First-principles data

DFT (PBE) run on antifluorite magnesium stannide, (111) surface plane, 11.8 Å thick film finished: electron affinity = 3.25 eV
PBE+D3(BJ) run on Ag2InAlSe4 (I-4), (100) surface, 12.0 Å film finished: electron affinity = 5.29 eV
DFT (PBE) run on 2H-silicon, (0001) surface plane, 12.7-Å-thick slab passivated with hydrogen finished: electron affinity = 3.82 eV
HSEsol run on wolframite-type nickel tungstate, (001) surface plane, 4.9 Å thick film (remark: not the ground state) finished: electron affinity = 4.76 eV
r2SCAN meta-GGA run on alpha-PbO2-type tin dioxide (Pbcn), (001) surface plane, 5.3 Å thick film finished: electron affinity = 6.20 eV; vs measured: SnO2 (P42/mnm): electron affinity 4.5 eV
DFT-LDA run on ZrSiO4 (zirconium silicate), (001) surface slab, ~8 Å thick finished: electron affinity = 3.71 eV
DFT (PBEsol) run on Li2HCl (R-3m), (10-10) surface plane, 3.8 Å thick film finished: electron affinity = 2.19 eV
HSE06 hybrid DFT run on Ti2Se3S, sheet finished: electron affinity = 5.39 eV
HSE06@PBE run on Al2O3 (alumina) (Pnnm), (010) surface plane, 19.4 Å thick film finished: electron affinity = 3.86 eV; vs measured: Al2O3 (phase not stated): electron affinity 1 eV
HSE06@PBE run on PbMgSe2 (R-3m), (11-20) surface, 6.1 Å film finished: electron affinity = 3.95 eV
DFT (PBEsol) run on GeO2 (germanium dioxide), (001) surface slab, ca. 7 Å thick, outermost germanium exchanged for silicon finished: electron affinity = 7.02 eV
DFT (PBE) run on HfTiS4 (Pc), (010) surface plane, 18.6 Å thick film finished: electron affinity = 5.30 eV
r2SCAN meta-GGA run on Ga6Se5S, nanosheet (remark: doubtful) finished: electron affinity = 3.62 eV
PW91 run on TaNbAsP (Imm2), (010) surface, 3.4 Å film finished: electron affinity = 4.90 eV
HSE06@PBE run on rhombohedral germanium telluride, (11-20) surface plane, 12.7 Å thick film finished: electron affinity = 3.95 eV; vs measured: GeTe (R3m): electron affinity 4.2 eV (2e+20 carriers per cm³, from Al-Al2O3-GeTe junction, tunnelling)
revTPSS run on Bi2Sb2Se3Te3, neutral Te-on-Se antisite (next to 1 Bi and 2 Sb) in a sheet, 20-atom cell (remark: doubtful) finished: electron affinity = 4.76 eV
HSE06@PBE run on cubic zinc telluride, (110) surface plane, 6.4 Å thick film finished: electron affinity = 3.47 eV; vs measured: ZnTe (zincblende, F-43m): electron affinity 3.53 eV
PBE0@PBE run on AlGa5Se6, nanosheet (remark: doubtful) finished: electron affinity = 3.22 eV
DFT (PBEsol) run on Ag2CO3 (P21/m), (001) surface, 4.9 Å film finished: electron affinity = 4.30 eV
rVV10 run on SnO (tin monoxide) (Pnma), nanosheet, thickness of 4 layers finished: electron affinity = 3.38 eV; vs measured: SnO (P4/nmm): electron affinity 3.8 eV (printed film about 4 nm thick, UPS)
r2SCAN meta-GGA run on PbSnO2 (P4mm), nanosheet, 1L nanosheet (remark: doubtful) finished: electron affinity = 1.48 eV
HSE06@PBE run on In2O3 (indium oxide) (C2/c), (001) surface plane, 10.6 Å thick film finished: electron affinity = 4.77 eV; vs measured: In2O3 (Ia-3): electron affinity 4.5 eV
PBE+D3(BJ) run on InGaAlAs3 (P3m1), (11-20) surface, 8.2 Å film finished: electron affinity = 3.97 eV
HSE06 hybrid DFT run on GeSSe, sheet (remark: doubtful) finished: electron affinity = 5.77 eV
HSE06 hybrid DFT run on Ge3Sn (P-3m1), (10-10) surface, 14.4 Å film, hydrogen-capped finished: electron affinity = 3.78 eV
WC run on Tl3AsSe2S (Cm), (010) surface, 4.8 Å film finished: electron affinity = 2.52 eV
r2SCAN meta-GGA run on MgZn2Te3 (P3m1), (11-20) surface plane, 6.5 Å thick film finished: electron affinity = 3.44 eV
r2SCAN+rVV10 run on BN (boron nitride) (P-6m2), nanosheet, thickness of 2 layers (remark: doubtful) finished: electron affinity = 1.05 eV; vs measured: BN (cubic, F-43m): electron affinity -0.3 eV
PBE0@PBE run on Al2PAs (R3m), (11-20) surface plane, 9.9 Å thick film finished: electron affinity = 4.15 eV
PBE+D3(BJ) run on gamma-indium monoselenide (R3m), nanosheet, thickness of 3 layers finished: electron affinity = 4.69 eV; vs measured: InSe (layered, R3m): electron affinity 4.45 eV (few layers)
PBE+D3(BJ) run on In3Al2AsSb4 (R3m), (11-20) surface plane, 6.7 Å thick film finished: electron affinity = 4.55 eV
PBE+D4 run on zinc-blende gallium phosphide (F-43m), (110) surface plane, 3.8 Å thick film finished: electron affinity = 3.77 eV; vs measured: electron affinity 3.45 eV (single crystal, (110) face, cleaved surface, approximate preliminary value, photoemission)